Calculated properties

YLa3O6 (R-3) / r²SCAN (remark: doubtful) / directionally averaged hole effective mass (harmonic mean): 2.029 mₑ
1T-Nb2CS2 (P-3m1, No. 164), at 1.5 GPa / HSEsol / electronic density of states near the Fermi level (within about 0.2 eV): 0.229 states/eV per atom
C8H7IO2Ru (P-1, No. 2) / AK13 (remark: doubtful) / electron effective mass m*: 4.26 mₑ
Hf4ZrS9Te (P3m1) / HSE06+D3(BJ) / electronic density of states near the Fermi level (within about 0.4 eV): 0.150 states/eV per atom
FeCaSrBaSe6 (P42/mmc, No. 131) / r²SCAN / electronic density of states near the Fermi level (within about 0.4 eV): 0.678 states/eV per atom / spin polarisation near the Fermi level: -35.26 % / max. atomic spin moment ms: 2.452 μ_B
cesium fluorosilicate (Cs2SiF6) (Fm-3m, No. 225), -2% biaxial strain in the (111) plane / r²SCAN / V/N: 19.1 Å³ per atom; vs experiment: unstrained Cs2SiF6 (Fm-3m): volume = 19.52 Å³/atom (diffraction)
silver thioarsenate (Ag3AsS4) (Pmn21, No. 31), -1% biaxial strain in the (100) plane / HSE / calculated band gap Eg: 1.72 eV
Pt2S3Te (C2/m, No. 12) / DFT-LDA (remark: doubtful: it includes the strain energy of another functional's geometry) / total energy with respect to the Pm-ordered phase: 0.708 meV/atom